Computed values

According to r2SCAN, Lu2YN3 (space group Immm) has a theoretical bandgap energy of 0.3 eV.
According to LDA, MoSSe (space group #156) (+1% (0001) biaxial strain, out-of-plane dimension fixed) has a theoretical bandgap energy of 0.2 eV. In the lab, MoSSe (P3m1) shows an optical gap of 1.78 eV (film, 1 layer, 0 K, photoluminescence of the neutral exciton).
At the LDA (VWN) level, Sc2InN3 (space group P-3m1) shows a theoretical bandgap energy of 0.9 eV.
At the r2SCAN+D3(BJ) level, clinoenstatite (MgSiO3) (space group P21/c) shows a theoretical bandgap energy of 5.4 eV. Experiment gives MgSiO3 (enstatite, Pbca) a band gap of 8.8 eV (300 K, normal-incidence specular reflectance).
At the vdW-DF level, NbZrN$_2$ (space group #156) (strained +2.25% in shear between [0001] and [1$\bar{1}$00]) shows a theoretical bandgap energy of 0.0 eV.
According to GW (G0W0 from PBE), layered hexagonal AlN (space group #194) (uniaxially strained by +2.4% along [0001]) has a theoretical bandgap energy of 4.5 eV. Experiment gives unstrained AlN (hexagonal) a band gap of 6.2 eV (300 K, direct).
According to GW (G0W0 from PBE), InAlP$_2$ (space group #156) has a theoretical bandgap energy of 2.2 eV. As measured, Al0.5In0.5P (alloy, F-43m) has a smallest direct gap of 2.61 eV (film, 6e+17 carriers per cm³, p-type cladding layer in laser structure, photoreflectance).
According to PBEsol, InAlN$_2$ (space group #156) has a theoretical bandgap energy of 0.6 eV. Experimentally, Al0.5In0.5N (alloy, wurtzite, P63mc) has an optical gap of 2.56 eV (film, sputtered on sapphire, degenerate n-type 10^20-10^21 cm-3, Burstein-Moss shifted).
At the RPBE level, a two-dimensional crystal of InCl shows a theoretical bandgap energy of 2.9 eV.
At the PBE+D4 level, Ga4Al3PAs6 (space group R3m) (at 1.5 GPa) shows a theoretical bandgap energy of 0.9 eV.
At the GW (G0W0 from PBEsol) level, HfZrTi$_2$O$_8$ (space group #82) ((001) biaxial strain, ε = +2.4%) shows a theoretical bandgap energy of 4.7 eV.
According to RPBE, tetragonal AgO has a theoretical bandgap energy of 0.1 eV. Experimentally, AgO (P21/c) has a band gap of 1.1 eV (upper end of a quoted experimental range).